Computed values

compound, symmetry, case, theory, remark, result, observed
rhombohedral potassium niobate, -, -, SevenNet-l3i5 (machine-learned potential), -, formation energy per atom -2.45 eV atom⁻¹, "KNbO3 (orthorhombic perovskite, Amm2): formation enthalpy = -1336 kJ/mol (powder, 298 K, oxide melt solution calorimetry with thermochemical cycle)"
gallium aluminum arsenide Ga4Al3As7, "Cm, monoclinic", -, LDA, -, cell parameter a 13.21 angstrom; lattice parameter b 3.989 angstrom; lattice parameter c 11.94 angstrom, -
TaWSSe3, "P3m1, trigonal", "Cl substituting for S, 1 in 4", MACE-MPA-0 (machine-learned potential), doubtful: it includes the strain energy of another functional's geometry, energy of substitution -0.36 eV, -
antifluorite sodium selenide (110) surface, -, 9.7 Å film, LDA, -, EA 2.87 eV, -
Ga5As4Sb, "Cm, monoclinic", -, PET-MAD-S 1.6 (machine-learned potential), without LO-TO splitting, highest-frequency Γ mode without LO–TO splitting 258 1/cm, -
In3Al3P3Sb2As, "P31m, trigonal", -, PBE, -, volume 26.9 A^3/atom, -
K3Cl2Br, Immm, "(001) surface, 20.7 Å film", PBE0@PBE, -, calculated bandgap 6.20 eV, -
Li5Al4 intermetallic, "C2/m, monoclinic", "Ge substituting for Al (next to 3 Al and 11 Li), 1 in 32", r²SCAN+rVV10, -, energy of substitution -0.40 eV, -
C14 ScFe2, P63/mmc, "Cu substituting for Fe (site 1 of 2), 4.17% Cu", PBEsol, -, N(E) within ~0.4 eV of E_F 0.972 states/eV per atom; spin polarisation near the Fermi level -1.30 %; net spin magnetic moment per cell 27.13 Bohr magnetons; maximum local spin moment 1.509 Bohr magnetons, -
rhombohedral Sb, R-3m, "neutral Sb vacancy, 32-atom cell", PBE, -, average outward breathing displacement of the defect's nearest neighbours -0.116 angstrom; displacement d_max of the most displaced host atom 0.151 angstrom, -
CoNiAl2 intermetallic, "P4/mmm, tetragonal", "(110)-oriented surface, 4.0 Å film", PBEsol, -, N(E) within ~0.2 eV of E_F 0.822 states/eV per atom, -
bridgmanite (magnesium metasilicate), -, "(001)-oriented surface, 4.8 Å film", HSE06@PBE, -, calculated direct band gap 5.313 eV, "bulk MgSiO3 (enstatite, Pbca): band gap = 8.8 eV (300 K, normal-incidence specular reflectance)"